Simulation summary

A neutral Sn-on-Pb antisite (site 3 of 3) in Pb3Sn2S4Se in Cm (30-atom cell) was studied in PW91, where its calculated widest gap near the Fermi level equals 0.238 eV and its calculated gap between filled and empty levels equals 0.238 eV.

A neutral Sn vacancy (6-fold site) in Sn4As3 in R-3m (28-atom cell) was studied in PBEsol, where its density of states within about 0.4 eV of the Fermi level equals 0.370 states/eV per atom.

An isolated sheet of ordered W0.5Mo0.5Se0.25S0.75Te was studied in PBE, where its mean electron effective mass equals 0.78 electron masses.

Within PET-OMat-S (machine-learned potential), Ta2Nb2CN3 in P3m1, No. 156 is found to have a bulk modulus of 321 GPa.

the indium lithium oxide InLiO in Cmmm, No. 65 (under -0.8% of biaxial strain in the (110) plane (on the ordered crystal's own axes)) was studied in LDA, where its lattice constant a equals 4.112 Å, its lattice constant b equals 4.195 Å and its lattice constant c equals 4.388 Å.

The (110) face of La-Co compound La2Co3 in Cmce, No. 64 (6.4 Å film) was studied in r²SCAN (remark: doubtful: it includes the strain energy of another functional's geometry), where its surface energy equals 1.15 J/m².

the (11-20) ordered Ga0.5Al0.5As0.5Sb0.5 surface in P3m1, No. 156 (4.2 Å film) was studied in r²SCAN, where its electron affinity equals 3.70 eV.

Within PBE, the (010) surface of SiGe in Amm2 (13.9 Å film, hydrogen-capped) is found to have an ionization potential of 4.41 eV.

the potassium sodium nitride K2NaN9 in C2/m, No. 12 was studied in PBEsol, where its mean distance from Na to its 6 nearest neighbours equals 2.541 Å and its mean distance from K to its 6 nearest neighbours equals 2.815 Å.

Within PBEsol, ordered Cd0.2Zn0.8Se0.6Te0.4 in R3m, No. 160 is found to have a volume of 25.7 Å³ per atom.

Within PBEsol, the (001) C49 zirconium disilicide surface (9.1 Å film) is found to have a density of states within about 0.2 eV of the Fermi level of 0.374 states/eV per atom.

In experiments on InAs (F-43m), the ionisation energy is 5.31 eV (photothreshold). The (11-20) surface of wurtzite InAs in P63mc (8.7 Å film) was studied in PBE, where its ionization potential equals 5.09 eV.

A neutral Pt monovacancy (VPt) in titanium platinum selenide TiPtSe4 in P-3m1, No. 164 (24-atom cell, from the pure elements) was studied in MACE-MPA-0 (machine-learned potential) (remark: doubtful: it includes the strain energy of another functional's geometry), where its formation energy equals 2.79 eV.

In the lab, Si3N4 (phase not stated) shows a mean surface energy of 1.8 J/m² (powder, clean, not oxidised). Within LDA, the (0001) β-silicon nitride surface (4.4 Å film) (remark: doubtful: it includes the strain energy of another functional's geometry) is found to have a surface energy of 3.30 J/m².

Within r²SCAN, a neutral O vacancy (site 2 of 4) in ZrHf3O8 in P2/m (24-atom cell) is found to have a calculated widest gap near the Fermi level of 2.653 eV and a calculated gap between filled and empty levels of 1.276 eV.

Within MACE-MPA-0+D3(BJ) (machine-learned potential), a substitutional N impurity at the Se site (NSe) in ZrSnS3Se in P3m1, No. 156 (1 in 4) is found to have a substitution energy of 2.40 eV.

the (110) half-Heusler YAuSn surface in F-43m, No. 216 (11.7 Å film) was studied in HSE06, where its work function equals 3.91 eV.

When GaP (P63mc) is measured, the band gap is 2.19 eV (nanostructure, film, 10 K, photoluminescence excitation). The (10-10) surface of wurtzite GaP in P63mc (16.8 Å film) was studied in PBE0@PBE, where its calculated band gap equals 2.79 eV.

The (110) face of yttrium scandium nitride YSc4N5 in I4/m, No. 87 (20.4 Å film) was studied in PBE, where its calculated band gap equals 0.17 eV.

Within PBE, the iridium cobalt nickel silicide IrCoNiSi6 in I4mm, No. 107 is found to have a formation energy of -0.45 eV per atom.

A substitutional Fe impurity at the Co site (FeCo) (site 1 of 2) in magnesium cobalt oxide MgCo3O4 in P2/m, No. 10 (1 in 12) was studied in PBEsol, where its lattice constant a equals 3.033 Å, its lattice constant b equals 2.863 Å, its lattice constant c equals 8.307 Å, its mean distance from the doped site to its 6 nearest neighbours equals 2.087 Å and its change in volume per atom equals 0.467 %.

When bulk GeBiSbTe4 (trigonal, R-3m) is measured, the band gap is 0.2 eV. Within HSE06@PBE, an isolated sheet of GeBiSbTe4 in Pm, No. 6 (1 layer) is found to have a calculated band gap of 0.71 eV.

Within PBE, a substitutional Se impurity at the N site (SeN) (next to 3 Ge) in ordered Ge1.5Si1.5N4 in R3, No. 146 (1 in 16) is found to have a calculated widest gap near the Fermi level of 1.531 eV and a calculated gap between filled and empty levels of 0.000 eV.

Within PET-OMat-S (machine-learned potential), a neutral S vacancy (site 1 of 3) in Cd6S3SeTe2 in P3m1 (36-atom cell, from the pure elements) is found to have a formation energy of 2.46 eV.